DFT results

Crystal & Space group & System & Theory & Remark & Result & experiment \\
\hline
Pb2ZrSnO6 & Fm-3m, No. 225 & - & LDA & - & atomic volume 13.4 A^3/atom & - \\
WS2 & P63/mmc, No. 194 & ε = +3% along [11-20], all other strain components zero & PBE+D3(BJ) & without LO-TO splitting & highest optical phonon frequency at Γ 430 cm-1 & unstrained WS2 (P63/mmc): highest zone-centre phonon 438.3 cm⁻¹ (powder, 300 K, infrared reflectance) \\
Pb3S2Se & P-3m1, No. 164 & - & r2SCAN & - & minimum optical phonon frequency ω_min at the Γ point (imaginary modes negative) 35.96 cm-1 & - \\
WMo7N8 & P2/m & +0.5% biaxial strain in the (100) plane & PBE & - & calculated energy band gap 0.00 eV & - \\
Sr3AsBi & Pm-3m, No. 221 & at 1.5 GPa & PBE & - & atomic volume 38.8 A^3/atom & - \\
SiC3 & Imm2, No. 44 & +3% uniaxial deformation along [100] & PBEsol & - & calculated direct gap E_g,dir 1.060 eV & - \\
TiSiO4 & P-3m1, No. 164 & using the HfSiO4 cell parameters & r2SCAN & - & hole effective mass (harmonic mean over directions) 1.657 m0 & - \\
Al4PAs3 & P-43m & - & PBEsol & - & formation energy -0.47 eV/atom & - \\
GeSi3C3Sn & C2, No. 5 & - & PET-OMAD-S (machine-learned potential) & - & Debye characteristic temperature from elastic data 623.5 K & - \\
Ba3ZrTi2O9 & Pmm2, No. 25 & at 2.5 GPa & PBEsol & - & calculated direct gap E_g,dir 2.472 eV & - \\
moschelite (HgI) & I4/mmm, No. 139 & +0.75% uniaxial deformation along [100] & rev-vdW-DF2 & - & atomic volume 36.0 A^3/atom & unstrained HgI (I4/mmm): volume 34.92 Å³/atom (150 K, diffraction) \\
hexagonal diamond Sn & P63/mmc, No. 194 & - & revPBE & - & arithmetic mean of the Voigt and Reuss shear moduli 20.85 GPa; Young's modulus (Voigt–Reuss–Hill average) 51.83 GPa; second-order elastic constant C11 64.16 GPa; second-order elastic constant C12 20.19 GPa; second-order elastic constant C13 15.34 GPa; second-order elastic constant C33 72.45 GPa & Sn (I41/amd): shear modulus 18.4 GPa (cast), Young's modulus 49.9 GPa (cast) \\
HfZr2Nb2O10 & R-3m, No. 166 & - & SevenNet-0 (machine-learned potential) & - & atomic volume 11.0 A^3/atom & - \\
Li4MnCo3O8 & R-3m & - & PBEsol & doubtful: the average over energy may be far from the value at the Fermi level itself, and can even change the other way & spin polarization near E_F -62.65 % & - \\
Ta5NbC6 & C2/m, No. 12 & - & PBEsol & - & mean density of states in a window of roughly ±0.4 eV centred on E_F 0.313 states/eV per atom & - \\
Hf2ZrSe3Te3 & Cm, No. 8 & -2% uniaxial deformation along [010] & PBE+D3(BJ) & - & longest Hf–X distance (X = first-shell neighbor) 2.879 Å; average lateral strain 0.415 % & - \\
CoTeO2F2 & C2/c, No. 15 & - & PBE+U & - & formation energy -1.92 eV/atom & - \\
ordered Cd0.5Mg0.375Zn0.125Te & I-4m2, No. 119 & at 1.5 GPa & HSE06@PBE & - & calculated energy band gap 2.15 eV & - \\
Pt5RuGe2Si & Pm, No. 6 & (100) biaxial strain, ε_∥ = +2%, ε_⊥ = 0 & RPBE & - & calculated energy band gap 0.00 eV & - \\
Cr2MoN3 & P-62m, No. 189 & P-62m site ordering, fraction of unlike pairs = 42% & r2SCAN & doubtful & calculated energy band gap 0.00 eV & - \\
Pb3Sn2Se2Te3 & I4mm & - & PBE & doubtful: the gap is so narrow that the bands may be inverted & conduction-band effective mass 0.33 m0 & - \\
Ni3PdSi4 & Pm, No. 6 & +2.4% uniaxial deformation along [010] & PBEsol & - & mean density of states in a window of roughly ±0.2 eV centred on E_F 0.267 states/eV per atom; energy difference ΔE with respect to the unstrained lattice 2.470 meV atom⁻¹; longitudinal stress in uniaxial tension (+) or compression (−) 2.891 GPa & - \\
Cs2TlFeF6 & Fm-3m & - & LDA & - & magnetization M 0.50 μB/atom & - \\
CaMgF4 & Cmmm & - & PBE & - & total (electronic + ionic) dielectric constant 6.5 & - \\